Formula	Space group	Case	Functional	Remark	Highest zone-center phonon [cm⁻¹]	observed
InGaAlP3	Cm	-	PET-OMat-S+D3(BJ) (machine-learned potential)	without LO-TO splitting	431	-
Y2HfTiO7	Cm	-	SevenNet-l3i5+D3(BJ) (machine-learned potential)	without LO-TO splitting	857	-
InAg3Se2	Pmmm	-	PET-OMAD-S (machine-learned potential)	without LO-TO splitting	206	-
ZrTiSe2Te2	-	nanosheet, both in-plane lattice constants changed by +1.5%	PET-MAD-S 1.6 (machine-learned potential)	without LO-TO splitting	257	-
AsTaF8	Cmmm	-	PET-MAD-S 1.6+D3(BJ) (machine-learned potential)	without LO-TO splitting	693	-
molybdenum diselenide	-	nanosheet	DFT-PBE	without LO-TO splitting	343	-
B2 AgLa	-	-	DFT-PBE	without LO-TO splitting	94	-
InGaPAs	P3m1	+1.2% equibiaxial strain in (0001)	DFT-PBEsol	without LO-TO splitting	313	-
Mg2ZnSSe2	I-4m2	-	DFT (r2SCAN)	without LO-TO splitting	342	-
ordered Zr0.5Ti0.5Se2	-	nanosheet	GFN1-xTB (tight binding)	without LO-TO splitting	240	-
monoclinic indium monoselenide	-	(010) plane strained biaxially by +2.25%, remaining dimensions unchanged	PBE+D3	doubtful: it relaxed to a cell whose proportions differ from the given one's by over 8%; without LO-TO splitting	205	unstrained InSe (gamma (layered), R3m): highest zone-centre phonon = 227 cm⁻¹ (Raman)
La2PtAlGe2	Imm2	-	PET-OMAD-S (machine-learned potential)	without LO-TO splitting	344	-
RuIrGeSi	P4mm	-1% equibiaxial strain in (001)	DFT-PBEsol	without LO-TO splitting	400	-
calcium fluoride	P42/mnm	-	DFT-PBEsol	without LO-TO splitting	427	CaF2 (fluorite, Fm-3m): highest zone-centre phonon = 323 cm⁻¹ (single crystal, 300 K, Raman spectroscopy)
WNb	Pm-3m	-	DFT-PBEsol	without LO-TO splitting	237	-
A-type lutetia	P-3m1	+1.5% equibiaxial strain in (0001)	PET-OMat-S (machine-learned potential)	without LO-TO splitting	505	unstrained Lu2O3 (Ia-3): highest zone-centre phonon = 612 cm⁻¹ (Raman)
ordered Cd0.5Zn0.5Se	R3m	+4.5% equibiaxial strain in (0001)	PW91	without LO-TO splitting	204	-
γ-TiCu	P4/nmm	-	DFT-PBEsol	without LO-TO splitting	310	-
ScGaAl6N8	C2/m	-	MACE-MPA-0 (machine-learned potential)	without LO-TO splitting	767	-
ordered Cd0.5Zn0.5S	P-4m2	-	DFT (r2SCAN)	without LO-TO splitting	310	-
ZnO	F-43m	-	PET-MAD-S 1.6+D3(BJ) (machine-learned potential)	without LO-TO splitting	397	ZnO (P63mc): highest zone-centre phonon = 552 cm⁻¹ (the silent B1 mode, at 10 K, by inelastic neutron scattering, on a single crystal)
nickel monosilicide	Pmmn	-1.2% equibiaxial strain in (100)	PET-MAD-S 1.6 (machine-learned potential)	without LO-TO splitting	443	NiSi (Pnma): highest zone-centre phonon = 398 cm⁻¹ (film, Raman scattering at room temperature)
Fe2Co3Ni3	P-4m2	-	SevenNet-0 (machine-learned potential)	without LO-TO splitting	249	-
RuAsP	Pmn21	uniaxial ε_[001] = -2.25%, ε_⊥ = 0	PET-MAD-S 1.6+D3(BJ) (machine-learned potential)	without LO-TO splitting	459	-